First-principles data

| formula | space group | case | functional | theoretical band gap [eV] | measured |
|---|---|---|---|---|---|
| Ti1 W1 | Cmmm, no. 65 | uniaxially strained by +3.6% along [001] | r2SCAN | 0.00 | - |
| F1 H4 N1 | P6_3mc, no. 186 | - | PBE | 5.96 | - |
| Cu1 Fe2 O6 Sr3 | P4/mmm, no. 123 | uniaxially strained by +2.25% along [100] | PBEsol | 0.00 | - |
| Bi2 Cl1 O4 Y1 | P4/mmm, no. 123 | uniaxially strained by +1.5% along [001] | HSE06@PBE | 2.50 | Bi2 Cl1 O4 Y1 (P4/mmm): optical gap 2.5 eV (from a Tauc plot that assumes an indirect gap, at an unstated temperature, by diffuse reflectance, on a powder) |